DFT results

Q: What does G0W0@r²SCAN give for K3SbS4 (potassium tetrathioantimonate) (I-43m, no. 217)?
A: The minimum direct gap from r²SCAN-based G₀W₀ is 4.51 eV and the G₀W₀/r²SCAN gap difference E_g(direct) − E_g(fundamental) is 0.22 eV.

Q: What does PBEsol+DMFT at 600 K with a fixed double counting, paramagnetic give for V3FeO6 (R3, no. 146) (double counting: fixed, kelvin: 600)?
A: The gap in the paramagnetic DMFT spectral function is 0.0 eV, the maximum persistent local magnetic moment along one axis in the paramagnetic state (DMFT) is 3.7 μB and the largest single-axis instantaneous local moment from dynamical mean-field theory is 3.74 μB.

Task: estimate the r²SCAN+U result for SrNiF4 (Cmc21).
Answer: volume per atom 13.4 A^3/atom

Q: What does r²SCAN give for TiCuKSe3 (Cmc2_1, no. 36)?
A: The mass density is 4.53 g/cm^3, the decomposition energy ΔE_d (compound minus competing phases) is -36 meV per atom and the E_coh is 3.98 eV atom⁻¹.

Q: What does r²SCAN give for AuAgS (Cmme, no. 67)?
A: The ΔH_f is -0.11 eV atom⁻¹.

Task: estimate the r²SCAN result for LiGdCuI5 (Cc) (remark: the magnetic order is undecided).
Answer: net spin moment 0.88 μ_B/atom

Q: What does r²SCAN give for UFe2Si2 (I4/mmm) (no spin)?
A: The volume per atom is 14.2 A^3/atom.

Q: What does r²SCAN give for IrMn3Si (P2_13, no. 198)?
A: The site magnetic moment (max.) is 3.78 μB, the μ_0M is 0.57 T, the unsigned degree of spin polarisation at E_F is 27 % and the magnetic energy difference ΔE = E_other − E_FM (lowest-energy other order) is -82.5 meV per magnetic atom.
Experiment gives it an ordered moment of 2.97 μB (for Mn, by neutron diffraction, on a powder).

Task: estimate the r²SCAN+rVV10 result for BeHPO4·5H2O (P1, no. 1).
Answer: decomposition energy ΔE_d (compound minus competing phases) 12 meV per atom and E_coh 4.14 eV atom⁻¹

Task: estimate the r²SCAN+U result for FeNiLiO3 (C2, no. 5).
Answer: net spin moment 0.00 μ_B/atom

Task: estimate the G0W0@r²SCAN result for TaMgLi3O5 (P-1, no. 2) (start: r²SCAN).
Answer: minimum direct gap from r²SCAN-based G₀W₀ 7.38 eV and G₀W₀/r²SCAN gap difference E_g(direct) − E_g(fundamental) 0.15 eV

Q: What does r²SCAN give for Lu2GeMoO8 (I-4, no. 82)?
A: The net spin moment is 0.00 μ_B/atom.

Task: estimate the r²SCAN+rVV10 result for Ni2PdI6 (P-31m).
Answer: ΔH_f -0.28 eV atom⁻¹

Task: estimate the r²SCAN result for La4Ni3O9 (Immm).
Answer: mass density 7.09 g/cm^3, decomposition energy ΔE_d (compound minus competing phases) 53 meV per atom, E_coh 6.14 eV atom⁻¹ and density of states at the Fermi level 0.14 per eV per atom

Task: estimate the r²SCAN result for Nb3CeO9 (I4mm, no. 107).
Answer: ΔH_f -2.99 eV atom⁻¹

Task: estimate the r²SCAN+U+rVV10 result for NaMnTiBr6 (P312).
Answer: mass density 4.00 g/cm^3

Task: estimate the r²SCAN+D4 result for Hg3Te2Cl2 (I213).
Answer: mass density 7.47 g/cm^3 and decomposition energy ΔE_d (compound minus competing phases) -53 meV per atom
In experiments on Hg3Te2Cl2 (I213), the density is 7.12 g/cm³ (powder).

Q: What does HSE06 give for Ga2LiKH8 (R-3, no. 148)?
A: The calculated smallest direct band-gap energy E_g,dir is 6.41 eV.

Task: estimate the r²SCAN+D4 result for BiBr3 (R-3c).
Answer: calculated smallest direct band-gap energy E_g,dir 2.24 eV

Q: What does r²SCAN give for MoV5Ge2B (Amm2, no. 38)?
A: The calculated energy band gap is 0.00 eV.

Task: estimate the r²SCAN result for CoFeNb2B2 (Pmc2_1, no. 26).
Answer: mass density 8.01 g/cm^3, decomposition energy ΔE_d (compound minus competing phases) 141 meV per atom, E_coh 6.27 eV atom⁻¹ and density of states at the Fermi level 0.40 per eV per atom

Q: What does GGA-PBE give for BiLuBa2O6 (I4/m, no. 87)?
A: The volume per atom is 15.9 A^3/atom.

Task: estimate the r²SCAN linear response, Monte Carlo result for Co2CaSrN2 (Pmmm, no. 47) (transition: Néel).
Answer: T_N (linear response) 586 K

Q: What does r²SCAN give for MnK2N2H2 (Ibam, no. 72)?
A: The site magnetic moment (max.) is 3.76 μB, the μ_0M is 0.00 T and the magnetic energy difference ΔE = E_other − E_FM (lowest-energy other order) is -322 meV per magnetic atom.

Q: What does GW (G0W0@r²SCAN) give for Ca2GeO4 (Pnma) (start: r²SCAN)?
A: The calculated energy band gap is 6.47 eV.

Task: estimate the r²SCAN+rVV10 result for HfZr2Se2S4 (P-3m1).
Answer: ΔH_f -1.71 eV atom⁻¹

Q: What does r²SCAN+U give for MnMgGd2O6 (R-3, no. 148)?
A: The maximum spin polarization of the current over all directions is 0.0 %, the maximum altermagnetic spin splitting is 0.00 eV and the mean altermagnetic band splitting is 0.000 eV.

Task: estimate the the RPA on the volume (on PBEsol's orbitals) result for BaIBr (barium bromide iodide) (Pnma, no. 62).
Answer: RPA equilibrium volume 36.63 A^3/atom

Task: estimate the GGA-PBE result for AuCs4I3 (Pm-3m, no. 221).
Answer: volume per atom 58.9 A^3/atom

Task: estimate the r²SCAN+U result for MnBeSiO4 (P2_1, no. 4).
Answer: site magnetic moment (max.) 4.15 μB, μ_0M 0.00 T and magnetic energy difference ΔE = E_other − E_FM (lowest-energy other order) -23 meV per magnetic atom

Task: estimate the GGA-PBE result for BiVO4 (bismuth orthovanadate) (Cm, no. 8).
Answer: volume per atom 20.5 A^3/atom
Experiment gives BiVO4 (Pbcn) a volume of 13.51 Å³/atom (diffraction).

Q: What does r²SCAN give for Ti2MgBaO6 (P-31m, no. 162)?
A: The volume per atom is 14.2 A^3/atom.